First-principles data

[PBEsol] BaSr4Y4 (space group I4/mmm): a = 11.51 Å, cell parameter along the c axis = 5.397 Å, density = 3.921 g/cm3, nearest-neighbor distance averaged over all atoms = 3.745 Å
[r2SCAN] Mn2Ni3Zn (space group P-3m1): density = 8.039 g/cm3, nearest-neighbor distance averaged over all atoms = 2.491 Å, a = 4.090 Å, cell parameter along the c axis = 10.02 Å, first-shell ⟨d⟩ at the Ni site = 2.634 Å
[PBEsol] Ti2Ta3Hf3 (space group Immm): volume per atom = 18.6 Å3/atom
[PBEsol] M'-LuTaO4 (space group P2/c), -0.75% biaxial strain in the (010) plane: calculated band gap = 3.99 eV
[mBEEF] Mo3VS2Se6 (space group Pm) (remark: doubtful: it includes the strain energy of another functional's geometry): formation energy per atom = -0.65 eV/atom
[SevenNet-0 (machine-learned potential)] Li2Ga2O3Te (space group C2) (remark: without LO-TO splitting): highest phonon wavenumber at q = 0 (without LO–TO splitting) = 598 cm-1
[PBEsol] CrAu7 (space group P4/mmm): volume per atom = 16.7 Å3/atom
[r2SCAN] WMoCo6 (space group P-6m2): volume per atom = 11.4 Å3/atom
[r2SCAN] Ag2CuPO4 (space group P1): formation energy per atom = -1.29 eV/atom
[r2SCAN] La2Bi2In2O (space group I4/mmm): C33 = 107.0 GPa, C44 = 7.88 GPa, Poisson's ratio from the Hill-averaged bulk and shear moduli = 0.353, longitudinal wave velocity of the polycrystalline aggregate = 2.823 km/s, aggregate shear-wave velocity VS = 1.346 km/s, Debye characteristic temperature from elastic data = 145.9 K
[r2SCAN+D3(BJ)] TiSe2 (space group P63mc), at 1 GPa: a = 3.519 Å, cell parameter along the c axis = 12.07 Å, density = 5.278 g/cm3, nearest-neighbor distance averaged over all atoms = 2.539 Å, minimum distance from Se to its nearest neighbors = 2.537 Å, longest Se–neighbour distance in the first coordination sphere = 2.544 Å [experimental value: TiSe2 (hexagonal, P-3m1) at ambient pressure: density 5.26 g/cm³]
[GW (G0W0 from HSE06)] FeO4 (space group I-42m), on the lattice of RuO4: calculated band gap = 4.48 eV
[r2SCAN] BiAuF6 (space group Fm-3m): density of states N(E) averaged over approximately EF ± 0.2 eV = 0.440 states/eV per atom
[PBEsol] Sm2YMn4Sn4 (space group Immm): density of states N(E) averaged over approximately EF ± 0.4 eV = 2.187 states/eV per atom, spin polarization around the Fermi energy = 47.22 %, maximum local spin moment = 5.646 μ_B
[rev-vdW-DF2] HfZr2S4Se2 (space group P-3m1): median photon energy hν for optical transitions = 2.799 eV, reciprocal of the direction-averaged inverse hole effective mass = 0.304 m0
[r2SCAN+rVV10] C10H6B2F4N4 (space group C2/m), at 4 GPa: volume per atom = 8.8 Å3/atom [experimental value: C10H6B2F4N4 (C2/m) at ambient pressure: volume 10.73 Å³/atom (150 K, diffraction)]
[MS2] Pd2SeS3 (space group P21) (remark: doubtful: it includes the strain energy of another functional's geometry): formation energy per atom = -0.27 eV/atom
[PBEsol+U] pyrite-type NiF2, FM configuration: magnetic moment per atom = 0.67 Bohr magnetons per atom
[HSE06] alpha-quartz GeO2 (space group P3121), -2% uniaxial strain along [0001]: CBM effective mass = 0.42 m0
[PBEsol] V4Os3Co (space group P4/mmm): magnetic moment per atom = 0.20 Bohr magnetons per atom
[rVV10] C4F4S3 (space group P-1): G_Hill = 4.22 GPa, VRH-averaged elastic modulus E = 11.33 GPa, Poisson's ratio from the Hill-averaged bulk and shear moduli = 0.342
[PBEsol] Sc2GaAlN4 (space group Cm) (remark: without LO-TO splitting): highest phonon wavenumber at q = 0 (without LO–TO splitting) = 685 cm-1
[PET-OMat-S (machine-learned potential)] Mn3Pt5 (space group P4/mmm) (remark: not the ground state): formation energy per atom = -0.34 eV/atom
[MACE-MPA-0 (machine-learned potential)] PdB (space group I41/amd), with the lattice vectors of CoB: G_Hill = 194.8 GPa, VRH-averaged elastic modulus E = 531.9 GPa, C11 = 732.0 GPa, C12 = 575.0 GPa, C13 = 591.8 GPa, C33 = 1017 GPa
[r2SCAN+D3(BJ)] HgI2 (space group Cmc21): density = 6.235 g/cm3, cell parameter along the c axis = 13.84 Å [experimental value: density 6.094 g/cm³ (β (yellow, orthorhombic)), a = 4.734, b = 7.408, c = 13.943 Å (diffraction, on the paper's own axes)]
[vdW-DF3-opt1] Ta2Sn3Se10 (space group P-3m1): density of states N(E) averaged over approximately EF ± 0.4 eV = 0.297 states/eV per atom
[rev-vdW-DF2] NbMo3Se7Te (space group P3m1), (0001) plane strained biaxially by +1%: ΔE vs. the undeformed cell = 2.408 meV per atom, half-trace of the in-plane stress tensor (compression negative) = 1.909 GPa
[r2SCAN] Cu2Ni3Sn2 (space group C2/m), at 9 GPa: volume per atom = 14.6 Å3/atom
[r2SCAN] Ni3P2 (space group P-4m2), under uniaxial strain of +1% in the [100] direction: density of states N(E) averaged over approximately EF ± 0.2 eV = 0.724 states/eV per atom, ΔE vs. the undeformed cell = 0.489 meV per atom, uniaxial stress (tension positive) = 1.068 GPa
[HSE06] YCuS2 (space group C2/m): a = 14.12 Å, b-axis length = 3.919 Å, cell parameter along the c axis = 6.906 Å, density = 4.319 g/cm3, nearest-neighbor distance averaged over all atoms = 2.435 Å, ∠(a, c) of the conventional cell = 119.4 deg
[r2SCAN] Si2GeSn (space group Pmm2), (001) plane strained biaxially by +1.5%: volume per atom = 24.5 Å3/atom
[r2SCAN+SOC] AgInGa5 (space group P4/mmm), +2.4% biaxial strain in the (110) plane: density of states N(E) averaged over approximately EF ± 0.2 eV = 0.345 states/eV per atom, half-trace of the in-plane stress tensor (compression negative) = 0.473 GPa